DFT results

[r2SCAN50] LuScGe2O7 [C2], on the lattice of LaScGe2O7: theoretical direct band gap = 8.877 eV
[PBEsol] Mg2RuCd [No. 44]: bulk modulus B0 = 89 GPa
[r2SCAN] BaNiO2 [No. 63], +2.4% shear, axes [001] and [010]: lowest zone-center optical phonon frequency (negative if imaginary) = 37.65 cm-1
[PBEsol] Ba2YAgO4 [No. 123]: lowest zone-center optical phonon frequency (negative if imaginary) = -44.76 cm-1, ⟨ε∞⟩ = 4.507, isotropically averaged refractive index n(λ → ∞) = 2.123, ne − no = 0.072
[PBEsol] CuBS2 [No. 122], +1.5% axial strain in the [001] direction: lowest zone-center optical phonon frequency (negative if imaginary) = 102.7 cm-1, Tr(κL)/3 at 300 K = 12.95 W m-1 K-1, in-plane (⊥ c) lattice thermal conductivity at 300 K = 12.36 W m-1 K-1, c-axis lattice thermal conductivity at 300 K = 14.12 W m-1 K-1, Tr(κL)/3 at 300 K with zero isotopic mass variance = 13.13 W m-1 K-1
[PBEsol] Sr3CaRh6Zn2 [No. 160]: D(E) averaged from about 0.4 eV below to about 0.4 eV above EF = 0.888 states/eV per atom, G_Hill = 38.06 GPa, VRH Young's modulus = 102.1 GPa, Γ-point frequency of the computational cell's topmost phonon branch = 233.8 cm-1, mixing energy relative to Sr2Rh3Zn and Ca2Rh3Zn in the R-3m structure = 4.515 meV atom⁻¹, Voigt-Reuss-Hill Poisson ratio ν_VRH = 0.342
[r2SCAN] La2Al2Se3S [No. 6]: theoretical bandgap = 1.30 eV
[vdW-DF3-opt1] hexagonal indium mononitride, +4.5% shear, axes [1-100] and [0001] (remark: without LO-TO splitting): top zone-centre optical mode = 560 cm-1 [expt.: InN (F-43m): highest zone-centre phonon 457 cm⁻¹ (film, Raman scattering)]
[v2-sregTM] W3Rh5 [No. 38]: theoretical bandgap = 0.00 eV
[LDA] V2WRu [Fm-3m], at 3 GPa: V/N = 13.2 Å3/atom
[SevenNet-l3i5 (machine-learned potential)] PtS [P42/m], -0.75% biaxial strain in the (001) plane: energy relative to the unstrained structure = 1.041 meV atom⁻¹, average in-plane normal stress (+ tensile, − compressive) = -1.302 GPa
[PBEsol+DMFT] CaMnF6 [No. 148], -3% axial strain in the [0001] direction: largest paramagnetic-state d-shell local moment at long times = 2.943 μ_B, highest instantaneous on-site magnetic moment of the d electrons = 3.091 μ_B
[r2SCAN] Cs2SrOsO6 [No. 225], cell parameters taken from Rb2SrOsO6 (remark: without LO-TO splitting): top zone-centre optical mode = 851 cm-1
[r2SCAN+rVV10] ReNiPdSe6 [P312], on the lattice of MnNiPdSe6 (remark: without LO-TO splitting): top zone-centre optical mode = 238 cm-1
[r2SCAN+D4] MgIn2SeS3 [No. 1]: V/N = 25.9 Å3/atom
[PET-MAD-S 1.6 (machine-learned potential)] Ti2NbGeSi5 [No. 5]: lowest zone-center optical phonon frequency (negative if imaginary) = 148.0 cm-1
[r2SCAN+SOC] RbMoF6 [No. 148]: largest atomic spin magnetic moment = 0.835 μ_B, magnitude of the largest atomic orbital magnetic moment = 0.005 μ_B
[r2SCAN+rVV10] SnMgSe2 [P63mc] (remark: without LO-TO splitting): top zone-centre optical mode = 306 cm-1
[r2SCAN] HfZrSnTe6 [P3m1] (remark: doubtful: it includes the strain energy of another functional's geometry): enthalpy of formation = -0.72 eV atom⁻¹
[SevenNet-0 (machine-learned potential)] TiTaAu [No. 129]: V/N = 17.6 Å3/atom
[r2SCAN+rVV10] AuTlBr4 [No. 12], (010)-plane biaxial strain: -1.5%: energy relative to the unstrained structure = 1.642 meV atom⁻¹, average in-plane normal stress (+ tensile, − compressive) = -0.556 GPa
[r2SCANh+SOC] Al2Te5 [Cmc21], +1% biaxial strain in the (001) plane: theoretical direct band gap = 1.691 eV
[r2SCAN] La4Ga3Si5 [Cm]: lowest zone-center optical phonon frequency (negative if imaginary) = 73.81 cm-1
[r2SCAN+D3(BJ)] Ga7AlTe8 [No. 156]: theoretical direct band gap = 1.223 eV
[r2SCAN+rVV10] MgTaCu2 [Fm-3m]: D(E) averaged from about 0.2 eV below to about 0.2 eV above EF = 0.456 states/eV per atom, mean Fermi velocity ⟨vF⟩ = 5.147 10⁵ m/s
[PBEsol] Rh2Ni3 [No. 71], (100)-plane biaxial strain: -1% (remark: without LO-TO splitting): top zone-centre optical mode = 271 cm-1
[r2SCAN] GaGeSi6 [No. 146]: D(E) averaged from about 0.2 eV below to about 0.2 eV above EF = 0.183 states/eV per atom
[MACE-MPA-0 (machine-learned potential)] Sc2NiTl [No. 123]: enthalpy of formation = -0.38 eV atom⁻¹
[PBEsol] ScInGa2N4 [No. 166]: unit-cell edge length a = 3.121 angstrom, length of lattice vector c = 30.23 angstrom, density = 6.941 g/cm³, average nearest-neighbor distance ⟨dNN⟩ = 2.175 angstrom, minimum first-shell coordination distance d_min of Sc = 2.204 angstrom, distance from scandium to the furthest atom in its first coordination sphere = 2.204 angstrom
[PET-MAD-S 1.6 (machine-learned potential)] Pb2SnS2Se [No. 139]: V/N = 26.9 Å3/atom
[PBEsol+DMFT] D019 Ti3Ga [P63/mmc]: largest paramagnetic-state d-shell local moment at long times = 0.177 μ_B, highest instantaneous on-site magnetic moment of the d electrons = 1.668 μ_B, mass enhancement factor = 1.240
[r2SCAN] AuGaSe2 [No. 84]: Debye temperature ΘD from the average sound velocity = 109.7 K